DFT results

* AgCuZnPbTe4 in I-4: r²SCAN+rVV10 density of states within about 0.2 eV of the Fermi energy 0.275 states/eV per atom
* AgIn3P2Se2 in P-4m2: r2SCAN meta-GGA (remark: doubtful: two programs disagree under PBEsol) c-axis κ_lat at 300 K 1.232 W m⁻¹ K⁻¹
* AuNiSn in P4/nmm: MS-B86bl (remark: doubtful: it includes the strain energy of another functional's geometry) ΔEf -0.17 eV atom⁻¹
* Mg2NiN2 in C2/m, +1.5% biaxial strain in the (001) plane: HSE06 hybrid DFT (remark: doubtful) theoretical smallest direct gap 1.103 eV
* Nb2B in R-3m: r2SCAN meta-GGA (remark: without LO-TO splitting) maximum zone-center phonon frequency (no LO-TO splitting) 871 cm⁻¹
* Y2PtPdP2 in P-6m2: PET-OMat-S (machine-learned potential) ΔEf -1.32 eV atom⁻¹
* AgGaSiSe4 in I-4, on the lattice of AgInSiSe4: r2SCAN meta-GGA min. optical phonon freq. at Γ (imag. as negative) 48.95 cm⁻¹, mean electronic dielectric constant ε∞ 6.694, static refractive index n(0) averaged over directions 2.587, optical birefringence (extraordinary minus ordinary) 0.045
* CaLaAu2As2 in P-3m1: SevenNet-0 (machine-learned potential) ΔEf -1.01 eV atom⁻¹
* Ge2Sn5Si in Cmm2, -1.5% biaxial strain in the (001) plane: GFN1-xTB (tight binding) (remark: doubtful: it relaxed to a cell whose proportions differ from the given one's by over 8%; without LO-TO splitting) maximum zone-center phonon frequency (no LO-TO splitting) 386 cm⁻¹
* CsInBr2 in R-3m: WC theoretical bandgap 2.50 eV
* TaGeSe2 in P-6m2: r2SCAN meta-GGA crystallographic density Dx 7.704 g/cm^3, average distance from each atom to its closest neighbor 2.627 angstrom, lattice constant a 3.392 angstrom, cell length c 8.904 angstrom, average nearest-neighbor distance at the 2-coordinate Ge site 2.776 angstrom
* Zr2GeC in R3m: r²SCAN+SOC atomic volume 16.6 A^3/atom
* TaPdCu in P-6m2: GGA-PBEsol θD from elastic constants 321.6 K
* AgCOBr in Pmn21: r²SCAN+D3(BJ)+SOC theoretical smallest direct gap 3.207 eV
* K2GaCoO4 in Pm: GGA-PBEsol atomic volume 17.4 A^3/atom
* Hf2Mn3Ir in R-3m, -1% biaxial strain in the (11-20) plane: r2SCAN meta-GGA (remark: not the ground state; without LO-TO splitting) maximum zone-center phonon frequency (no LO-TO splitting) 372 cm⁻¹
* WRu4Al3 in I4/mmm, -0.75% uniaxial strain along [100]: MACE-MPA-0 (machine-learned potential) min. optical phonon freq. at Γ (imag. as negative) 116.8 cm⁻¹
* tetragonal lanthanum fluoride selenide: r2SCAN meta-GGA CBM effective mass 0.47 m_0
* MgCdHgZnO4 in Cm: GGA-PBEsol ΔEf -1.32 eV atom⁻¹
* Sc6Zn2HgAl3 in Cmmm: GGA-PBEsol atomic volume 18.9 A^3/atom
* MgCd2Zn3Se6 in Cm: r²SCAN+D3(BJ)-ATM CBM effective mass 0.13 m_0
* rock-salt SnTe in Fm-3m, -2.25% uniaxial strain along [001]: DFT-LDA atomic volume 30.2 A^3/atom; vs experiment: unstrained SnTe (Fm-3m): volume = 31.55 Å³/atom (diffraction)
* Rb2Li3I5 in C2/m: GGA-PBEsol atomic volume 35.1 A^3/atom
* PbSi5C6 in P31m: GGA-PBEsol elastic tensor component C13 58.76 GPa, elastic tensor component C33 490.2 GPa, elastic tensor component C44 126.3 GPa, Voigt-Reuss-Hill Poisson ratio ν_VRH 0.190, speed of sound (longitudinal, polycrystalline) 8.900 km s⁻¹, polycrystalline transverse sound velocity 5.504 km s⁻¹
* Ni2PtAg3Bi6 in R-3: optB88-vdW density of states within about 0.4 eV of the Fermi energy 0.404 states/eV per atom
* Co3Si in P63/mmc, +1.2% uniaxial strain along [0001]: rVV10 density of states within about 0.2 eV of the Fermi energy 1.172 states/eV per atom, E_strain 1.775 meV/atom, σ_uniaxial (tensile > 0) 4.748 GPa
* Cs2Mg2PBi in P4mm: PET-MAD-S 1.6 (machine-learned potential) (remark: without LO-TO splitting) maximum zone-center phonon frequency (no LO-TO splitting) 285 cm⁻¹
* NaAlSe2 in I-42d: PET-MAD-S 1.6 (machine-learned potential) ΔEf -1.23 eV atom⁻¹
* YAu2Mg2 in I4/mmm, on the lattice of YAu2Al2: r2SCAN meta-GGA bulk resistivity × MFP, c direction 12.10 10⁻¹⁶ Ω m²
* In3AsSb2 in P3m1: HSE06 hybrid DFT (remark: doubtful: it includes the strain energy of another functional's geometry) ΔEf -0.25 eV atom⁻¹
* NaIn2GaI4 in P2/m: GGA-PBEsol (remark: without LO-TO splitting) maximum zone-center phonon frequency (no LO-TO splitting) 130 cm⁻¹
* Ag2CdGeS4 in I-42m, on the lattice of Ag2CdSnS4: PET-MAD-S 1.6+D3(BJ) (machine-learned potential) (remark: without LO-TO splitting) maximum zone-center phonon frequency (no LO-TO splitting) 335 cm⁻¹